Computed values

Formula; Space group; Case; observed; Method; Remark; Result
Ba4Se3Te; I4/mmm; +1% uniaxial deformation along [110], cell otherwise fixed; -; HSE06; -; calculated lowest direct bandgap 2.654 eV
GeSiC2; P-4m2; +3% biaxial strain in the (001) plane; -; mBEEF; -; calculated lowest direct bandgap 2.172 eV
SnGeSeTe; R3m; -; -; LDA; -; calculated lowest direct bandgap 0.220 eV
InGa2AlAs4; R3m; -; -; PBEsol; doubtful: the gap is so narrow that the bands may be crossed or inverted; calculated lowest direct bandgap 0.019 eV
Ga4CN2O; I-42m; lattice parameters set to Al4CN2O values; -; mBEEF; -; calculated lowest direct bandgap 2.528 eV
Na4ZnAs2; R-3m; biaxially strained by -2.4% in the (0001) plane, cell otherwise fixed; -; r2SCAN0; -; calculated lowest direct bandgap 2.302 eV
strontium titanium oxide; R-3; -; SrTiO3 (cubic perovskite, Pm-3m): smallest direct gap = 3.77 eV (single crystal, 300 K, spectroscopic ellipsometry); HSE03; -; calculated lowest direct bandgap 5.146 eV
lutetium dititanate; C2/m; -3% [001] uniaxial strain; -; r2SCAN+SOC; -; calculated lowest direct bandgap 4.156 eV
Li3ScAs2; P-3m1; lattice parameters set to Li3GdAs2 values; -; r2SCAN+SOC; -; calculated lowest direct bandgap 0.942 eV
TiMnRhGe; F-43m; -; -; SCAN; -; calculated lowest direct bandgap 0.886 eV
zinc-blende boron monophosphide; -; -1.2% [001] uniaxial strain; BP (F-43m): smallest direct gap = 4.25 eV (film, photo- and electroreflectance); HSE06; -; calculated lowest direct bandgap 4.207 eV
Li2InGaS4; I-4; -; -; PBEsol; -; calculated lowest direct bandgap 2.529 eV
In2GaAlO6; P-6m2; biaxially strained by +2.4% in the (0001) plane, cell otherwise fixed; -; r2SCAN+rVV10; -; calculated lowest direct bandgap 2.362 eV
magnesium dioxide; Pa-3; ε_biax = -1% in the (001) plane; MgO2 (Pa-3): optical gap = 4.41 eV (nanostructure, UV-Vis absorption); M11; -; calculated lowest direct bandgap 12.38 eV
Ag2Cu2TiTe4; I-42m; -0.75% biaxial strain in the (001) plane; -; r2SCAN0; -; "calculated lowest direct bandgap 2.624 eV; energy difference ΔE with respect to the unstrained lattice 0.559 meV atom⁻¹; mean biaxial stress (tension positive) -0.447 GPa"
Li2AgBiBr6; R3; biaxially strained by +3% in the (0001) plane, cell otherwise fixed; -; PBEsol; -; calculated lowest direct bandgap 2.726 eV